Crystal  Space group  Case  lab value  Method  Remark  Result
Nb1 Ni1 Ru1 W1  #47  -  -  r²SCAN  -  electron-phonon coupling constant λ 0.559; electrons' mean free path at 300 K 5.654 nm
Na3Ti2CoO6  C2/m  -  -  SevenNet-0 (machine-learned potential)  -  volume 10.8 Å³/atom
Mn1 Na2 Se4 Sn1  #82  -  -  GGA-PBEsol  -  volume 28.1 Å³/atom
Ba1 S3 Sr2  #164  -  -  GGA-PBEsol  -  elastic constant C33 82.48 GPa; elastic constant C44 40.20 GPa; Poisson's ratio (Hill average) 0.246; longitudinal speed of sound in a polycrystal 4.795 km/s; transverse speed of sound in a polycrystal 2.784 km/s; elastic Debye temperature 301.8 K
Au1 Cl6 Zr1  #2  -  -  HSE06+D3(BJ)  without LO-TO splitting  top optical phonon 353 cm-1
Al2 Ga2 P7 Sb3  #44  -  -  GGA-PBEsol  -  energy of formation -0.02 eV/atom
Cd1 Mg1 S2  #115  (001)-plane biaxial strain: -3.6%, cell clamped out of plane  -  TPSS  -  energy relative to the unstrained cell 25.37 meV/atom; mean in-plane stress, positive in tension -4.939 GPa
Ag1 Pt2 S3  #164  -  -  r²SCAN  -  energy of formation -0.44 eV/atom
Au1 Ca2 Pd1  #123  -  -  HSE  -  computed band gap 0.00 eV
InGaNAs  P3m1  -  -  r²SCAN  -  lowest optical phonon at the zone centre (negative if imaginary) 34.48 cm⁻¹
Mg6Tl2N  Fm-3m  -  -  PET-OMAD-S (machine-learned potential)  -  bulk modulus 50 GPa
Se5 Sn4 Sr1  #71  uniaxial strain ∥ [010]: -3%  -  rev-vdW-DF2  doubtful: the gap is so narrow that the bands may be crossed or inverted  computed smallest direct gap 0.154 eV
Ba3 Mg1 Se4  #221  -  -  BLYP  doubtful: it includes the strain energy of another functional's geometry  energy of formation -1.94 eV/atom
Ba1 N2 Zr1  #122  -  -  LDA  -  mean electronic relative permittivity 6.922; long-wavelength refractive index (mean over directions) 2.631; birefringence (extraordinary less ordinary index) -0.139
Al2 As1 In2 P1 Sb2  #25  -  -  r²SCAN  -  computed band gap 0.61 eV
Al2 Hf1 Ru1  #216  -  -  r²SCAN  -  volume 15.6 Å³/atom
C1 Cl1 N1  #59  under 1.5 GPa  C1 Cl1 N1 (Pmmn) at ambient pressure: volume 21.63 Å³/atom (diffraction)  LDA  -  volume 15.7 Å³/atom
CaSnO3 (calcium tin oxide)  #63  uniaxial strain ∥ [100]: -2%  -  GGA-PBEsol  -  energy relative to the unstrained cell 5.073 meV/atom; uniaxial stress, positive in tension -6.770 GPa
Pb1 Sn4 Te5  #12  -  -  GGA-PBEsol  -  volume 31.5 Å³/atom
zinc-blende CdTe  F-43m  +2% biaxial strain in the (111) plane, other dimensions held  unstrained CdTe (F-43m): band gap 1.56 eV (bulk)  HSE  -  computed band gap 1.33 eV
C4 Mo1 Ta3  #47  -  -  SOGGA  -  energy of formation -0.48 eV/atom
Ca1 In1 P1  #156  -  -  PET-OMat-S (machine-learned potential)  -  shear modulus (Hill average) 24.10 GPa; Young's modulus (Hill average) 60.16 GPa; elastic constant C11 86.76 GPa; elastic constant C12 23.12 GPa; elastic constant C13 21.85 GPa; elastic constant C33 57.78 GPa
Bi3 S1 Se2 Te3 Tl3  #8  -  -  r²SCAN  -  volume 32.4 Å³/atom
Ca2HfZrSb2P2  P2/m  -  -  HSE  -  computed band gap 0.00 eV
monoclinic Cu2SiS3  #9  uniaxial strain ∥ [001]: +2.4%  -  HSE  -  volume 18.0 Å³/atom
Be1 Hg1 Te3 Zn1  #44  -  -  GGA-PBEsol  -  bulk modulus 50 GPa
Cs4 Sb2 Zn1  #166  -  -  AK13  -  hole mass (harmonic mean over directions) 2.305 m_e
Cd2 S1 Se1  #115  +1.5% isotropic strain within the (110) plane  -  LDA  -  volume 25.5 Å³/atom
Ca1 Li4 P2  #166  -  -  MACE-MPA-0 (machine-learned potential)  -  elastic constant C44 30.09 GPa; Poisson's ratio (Hill average) 0.190; longitudinal speed of sound in a polycrystal 7.208 km/s; transverse speed of sound in a polycrystal 4.457 km/s; elastic Debye temperature 572.0 K
La1 N2 Rh2 Sr1  #115  -  -  HSE  -  elastic constant C33 146.1 GPa; elastic constant C44 35.32 GPa; Poisson's ratio (Hill average) 0.318; longitudinal speed of sound in a polycrystal 5.153 km/s; transverse speed of sound in a polycrystal 2.662 km/s; elastic Debye temperature 338.1 K
Ag1 Ba2  #139  -  -  r²SCAN  -  density of states within about 0.2 eV of the Fermi level 0.936 states/eV per atom; mean Fermi velocity 3.940 10⁵ m/s
arsenopyrite-type rhodium diphosphide  -  -  -  r²SCAN  -  mean distance from the Rh site to its 5 nearest neighbours 2.441 Å